First-principles data

LDA predicts that BeAl6O10 (P21/c) has an average volume per atom of 8 Å3/atom.
r2SCAN+rVV10 gives Ag$_{2}$WO$_{4}$ (Pnn2, no. 34) an average volume per atom of 13 Å3/atom.
Experimentally, Na7Co2O6 (C2/c) has a volume of 14.47 Å³/atom (diffraction). PBEsol gives Na7Co2O6 (C2/c) an average volume per atom of 14 Å3/atom.
When Mg2Si (Fm-3m) is measured, the volume is 21.34 Å³/atom (diffraction). HSE06+D3 predicts that cubic Mg$_{2}$Si has an average volume per atom of 20 Å3/atom.
Measurements on RbI (Fm-3m) find a volume of 49.21 Å³/atom (diffraction). revPBE gives rock-salt RbI (Fm$\bar{3}$m, no. 225) an average volume per atom of 57 Å3/atom.
In experiments on VO (Fm-3m), the volume is 8.74 Å³/atom (diffraction). revPBE+D3 predicts that cubic VO has an average volume per atom of 9 Å3/atom.
Measurements on NdVO4 (I41/amd) find a volume of 14.39 Å³/atom (diffraction). B3LYP gives zircon-type NdVO$_{4}$ an average volume per atom of 15 Å3/atom.
When Rh2S3 (Pbcn) is measured, the volume is 15.54 Å³/atom (diffraction). vdW-DF-cx gives Rh$_{2}$S$_{3}$ (Pbcn, no. 60) an average volume per atom of 15 Å3/atom.
As measured, CuSiO3·H2O (R-3) has a volume of 9.92 Å³/atom (diffraction). PBE0 gives CuSiO3·H2O (R-3) an average volume per atom of 10 Å3/atom.
As measured, CuCl (F-43m) has a volume of 19.90 Å³/atom (diffraction). revPBE gives zinc-blende CuCl an average volume per atom of 21 Å3/atom.
In the lab, LiGaO2 (Pna21) shows a volume of 10.75 Å³/atom (diffraction). r2SCAN predicts that β-LiGaO$_{2}$ has an average volume per atom of 11 Å3/atom.
PBE predicts that Ce$_{3}$Ga$_{3}$Ge$_{2}$O$_{10}$S$_{3}$ (P$\bar{6}$2c, no. 190) has an average volume per atom of 16 Å3/atom.